First-principles data

crystal  symmetry  case  method  remark  result  measured
FeMnCaC2  Fdd2, #43  -  DFT-PBEsol  -  electronic density of states near the Fermi level (within about 0.4 eV) 0.694 states/eV per atom; spin polarization near the Fermi level -8.75 %; maximum atom-resolved spin moment 0.268 μB; E_mix (ref. CaFe2C2 and CaMn2C2, both Fddd) -2.961 meV atom⁻¹  -
IrMoSi  Pnma, #62  neutral vacancy on the Ir sublattice, 24-atom cell  DFT (LDA)  -  electronic density of states near the Fermi level (within about 0.4 eV) 0.717 states/eV per atom  -
WV2O6  P42/mnm  -  DFT-PBEsol  -  electronic density of states near the Fermi level (within about 0.4 eV) 0.568 states/eV per atom; spin polarization near the Fermi level 44.07 %; maximum atom-resolved spin moment 1.253 μB  ordered moment 0.9 μB (for V, neutron powder diffraction)
Ag3CuNi4Co4Al4  Immm, #71  -  DFT-r2SCAN  -  electronic density of states near the Fermi level (within about 0.4 eV) 0.628 states/eV per atom; spin polarization near the Fermi level -45.24 %; maximum atom-resolved spin moment 1.360 μB  -
In3Au4Pd2  C2/c, #15  -  DFT-r2SCAN  -  electronic density of states near the Fermi level (within about 0.4 eV) 0.284 states/eV per atom  -
Ir4Zr3  R-3, #148  Pd at the Ir position (14-fold site), 1 in 16  BEEF-vdW  -  electronic density of states near the Fermi level (within about 0.4 eV) 0.613 states/eV per atom  -
Ga4IrRu2Sr  R-3m, #166  Pt at the Ir position, 1 in 4  DFT-PBEsol  -  electronic density of states near the Fermi level (within about 0.4 eV) 0.513 states/eV per atom  -
CrSc6Te2  P-62m, #189  I at the Te position, 1 in 6  r2SCAN+SOC  -  electronic density of states near the Fermi level (within about 0.4 eV) 0.742 states/eV per atom  -
YCu2O4  C2/c  P substituting for O, 1 in 16  DFT-HSE06  -  electronic density of states near the Fermi level (within about 0.4 eV) 0.000 states/eV per atom; total magnetic moment per cell 5 μB; maximum atom-resolved spin moment 0.712 μB  -
HfTiSe3Te  P21/m  V substituting for Ti, 1 in 4  r2SCAN+D3(BJ)  doubtful: the average over energy may be far from the value at the Fermi level itself, and can even change the other way  electronic density of states near the Fermi level (within about 0.4 eV) 0.276 states/eV per atom  -
La-438 (La4Ni3O8)  I4/mmm, #139  Fe at the Ni position (site 1 of 2), 1 in 6  vdW-DF-C09  -  electronic density of states near the Fermi level (within about 0.4 eV) 0.359 states/eV per atom; spin polarization near the Fermi level -51.85 %; total magnetic moment per cell 5.661 μB; maximum atom-resolved spin moment 2.900 μB  -
MoTi3Si4  Cmc21, #36  neutral vacancy on the Mo sublattice, 32-atom cell  DFT-HSE06  -  electronic density of states near the Fermi level (within about 0.4 eV) 0.356 states/eV per atom  -
Nb2HfSr3O9  P4/mmm, #123  -  r2SCAN+SOC  -  electronic density of states near the Fermi level (within about 0.4 eV) 0.174 states/eV per atom  -
Ni3Co3Mn2  P4mm, #99  Cu at the Co position (next to 4 Co, 4 Mn and 4 Ni), 16.7% Cu  TASK  -  electronic density of states near the Fermi level (within about 0.4 eV) 0.736 states/eV per atom; spin polarization near the Fermi level -62.07 %; total magnetic moment per cell 27.1 μB; maximum atom-resolved spin moment 3.641 μB  -
RuW4Ta5  P4/mmm, #123  -  DFT-HSE06  -  electronic density of states near the Fermi level (within about 0.4 eV) 0.463 states/eV per atom  -
SnGeSi4  P-3m1, #164  neutral vacancy on the Si sublattice (site 3 of 4), 36-atom cell  DFT-HSE06  -  electronic density of states near the Fermi level (within about 0.4 eV) 0.152 states/eV per atom  -
Ga3InAu4Sr2  P-4m2, #115  -  MS1  -  electronic density of states near the Fermi level (within about 0.4 eV) 0.421 states/eV per atom  -
B2 RuV  Pm-3m, #221  -  r2SCAN+rVV10  doubtful: the cells may be in different spin or electronic states, so their differences needn't come from the stated change  electronic density of states near the Fermi level (within about 0.4 eV) 1.517 states/eV per atom  -
Zr2Hf3C4N  R-3m, #166  -  DFT-PBEsol  doubtful: it relaxed to a cell whose proportions differ from the given one's by over 8%  electronic density of states near the Fermi level (within about 0.4 eV) 0.174 states/eV per atom  -
Zr8C2SO  C2/m  -  MS-B86bl  -  electronic density of states near the Fermi level (within about 0.4 eV) 0.728 states/eV per atom  -
orthorhombic dicobalt silicide  -  Ge at the Co position (site 1 of 2), 1 in 16  DFT-PBEsol  -  electronic density of states near the Fermi level (within about 0.4 eV) 0.850 states/eV per atom; spin polarization near the Fermi level -4.30 %; total magnetic moment per cell 2.083 μB; maximum atom-resolved spin moment 0.232 μB  -
Ti5C3P2  R-3m, #166  Si at the C position (site 1 of 2), 1 in 12  r2SCAN-L  -  electronic density of states near the Fermi level (within about 0.4 eV) 0.406 states/eV per atom  -
Pd12Ti3Zr  P-3m1, #164  -  v2-sregTM  -  electronic density of states near the Fermi level (within about 0.4 eV) 0.476 states/eV per atom  -
Pt3Bi2Se2  I213  -  DFT-HSE06  -  electronic density of states near the Fermi level (within about 0.4 eV) 0.190 states/eV per atom  -
Al9CuNi2Pt3  P3m1, #156  Ga at the Pt position (site 1 of 3), 1 in 9  r2SCAN+rVV10+SOC  -  electronic density of states near the Fermi level (within about 0.4 eV) 0.189 states/eV per atom  -
ZnIr3  I4/mmm, #139  Cd at the Zn position, 1 in 8  optB88-vdW  -  electronic density of states near the Fermi level (within about 0.4 eV) 0.636 states/eV per atom  -
Zr5NbC5  C2/m  Na substituting for Zr (site 1 of 3), 1 in 15  DFT-HSE06  -  electronic density of states near the Fermi level (within about 0.4 eV) 0.230 states/eV per atom  -
SrY2Sn9  P4/mmm  -  rSCAN  -  electronic density of states near the Fermi level (within about 0.4 eV) 0.452 states/eV per atom  -
ZnCoRuTa  F-43m, #216  Fe at the Ru position, 1 in 8  r2SCAN+rVV10  -  electronic density of states near the Fermi level (within about 0.4 eV) 0.234 states/eV per atom  -
Ta2BP  P63/mmc, #194  -  DFT-HSE06  -  electronic density of states near the Fermi level (within about 0.4 eV) 0.174 states/eV per atom  -
SrAu4Zn6  P-6m2  Cd substituting for Au (9-fold site), 8.33% Cd  r2SCAN+SOC  -  electronic density of states near the Fermi level (within about 0.4 eV) 0.343 states/eV per atom  -
SnZnTi2  P4/mmm, #123  neutral vacancy on the Ti sublattice, 32-atom cell  HSEsol  -  electronic density of states near the Fermi level (within about 0.4 eV) 0.540 states/eV per atom  -